First-principles data

[HSE06] Cd2Hg2S3Se (P3m1, No. 156), (11-20) slab, 10.7 Å slab: calculated lowest direct bandgap = 2.076 eV
[PBE] α-Cl9Cs3Sb2 (P321, No. 150), As dopant on a Sb site, 1/4 substitution (remark: doubtful: it includes the strain energy of another functional's geometry): substitutional energy = 0.76 eV
[SevenNet-0 (machine-learned potential)] ScInGa2O6 (scandium indium gallium oxide) (R3, No. 146): polycrystalline shear modulus in the Voigt-Reuss-Hill approximation = 62.52 GPa, VRH Young's modulus = 166.1 GPa, second-order elastic constant C11 = 286.3 GPa, second-order elastic constant C12 = 148.1 GPa, second-order elastic constant C13 = 99.37 GPa, second-order elastic constant C33 = 214.7 GPa
[PBEsol] NiAs-type PV (P6_3/mmc, No. 194), (10-10) slab, 10.7 Å slab: workfunction = 4.81 eV
[PBE] CoNiSi4 (cobalt nickel silicide) (C2/m, No. 12), (1 0 0) slab, 18.5 Å slab: DOS near EF (about ±0.2 eV) = 0.196 states/eV per atom
[PBEsol] CoFe6Ni2Pd2Pt (Cm, No. 8): net magnetization = 1.66 Bohr magnetons per atom
[r2SCAN] cubic K2PtBr6 (Fm-3m), (111) surface, 5.8 Å film: calculated lowest direct bandgap = 1.869 eV
[LDA] PdPb2 intermetallic (I4/mcm, No. 140): average volume per atom = 22.7 Å^3/atom [measured: volume 22.95 Å³/atom (diffraction)]
[PBE] orthorhombic tridymite (SiO2) (C2221), (110) surface, 4.4 Å film: ⟨dNN⟩ = 1.648 Å, slab thickness d between the centres of the outermost atoms = 2.291 Å, shortest interatomic distance = 1.628 Å
[WC] BrCl2Na3 (I4/mmm, No. 139) (remark: doubtful: it includes the strain energy of another functional's geometry): ΔHf = -1.77 eV atom⁻¹
[LDA] MoSeTe (P-3m1, No. 164): calculated lowest direct bandgap = 1.225 eV
[LDA] TiMoN2 (titanium molybdenum nitride) (P-3m1, No. 164): DOS near EF (about ±0.4 eV) = 0.333 states/eV per atom
[r2SCAN] GeO4Si (P2_1, No. 4): ΔHf = -2.39 eV atom⁻¹
[r2SCAN] InGa2Sb3 (Cm), (010) surface, 20.2 Å film: electron affinity (EA) = 4.01 eV
[PBEsol] Fe2O3 (R-3c), (0001) surface, 8.8 Å film: workfunction = 3.77 eV [measured: Fe2O3 (α, R-3c): work function 5.4 eV (single crystal, (0001) face, polished and annealed)]
[SCAN] In4GaP5 (Imm2), Se substituting for P (next to 4 In), 10% Se: calculated largest energy gap near the Fermi level = 0.843 eV, calculated E_gap (HOMO-LUMO) = 0.000 eV [measured: undoped Ga0.2In0.8P (alloy, F-43m): band gap 1.54 eV (single crystal, 300 K, direct, absorption)]
[PBEsol] Co2NiCu intermetallic (I4/mmm, No. 139), (1 0 0) slab, 5.1 Å slab: DOS near EF (about ±0.2 eV) = 1.456 states/eV per atom, spin polarization around the Fermi energy = -73.16 %, largest atomic spin magnetic moment = 1.843 μB
[HSEsol] wurtzite CdSe (P6_3mc, No. 186), (10-10) slab, 3.7 Å slab: electron affinity (EA) = 3.43 eV [measured: CdSe (P63mc): electron affinity 4.95 eV (approximate value)]
[PBEsol] GeO8SiZr2 (I-4, No. 82), neutral Zr-site vacancy (site 1 of 2), relative to the pure elements, supercell of 24 atoms (remark: doubtful: it includes the strain energy of another functional's geometry): defect formation enthalpy ΔHf = 17.10 eV
[RPBE] RuNi2Si6 (ruthenium nickel silicide) (Immm, No. 71), (1 1 0) slab, 12.7 Å slab: workfunction = 4.80 eV
[PBEsol] W2Mo5 (C2/m), (001) surface, 5.2 Å film: ⟨dNN⟩ = 2.553 Å, slab thickness d between the centres of the outermost atoms = 4.113 Å, shortest interatomic distance = 2.543 Å
[PBEsol] ScAl2N3 (P63mc), C substituting for N (next to 3 Al and 1 Sc), 4.17% C: net spin magnetisation per cell = 1 μB, largest atomic spin magnetic moment = 0.390 μB
[PBEsol] TiMoN (P3m1), (11-20) surface, 7.5 Å film: workfunction = 3.54 eV
[PBEsol] rock-salt FK, (0 0 1) slab, 5.4 Å slab: electron affinity (EA) = 0.78 eV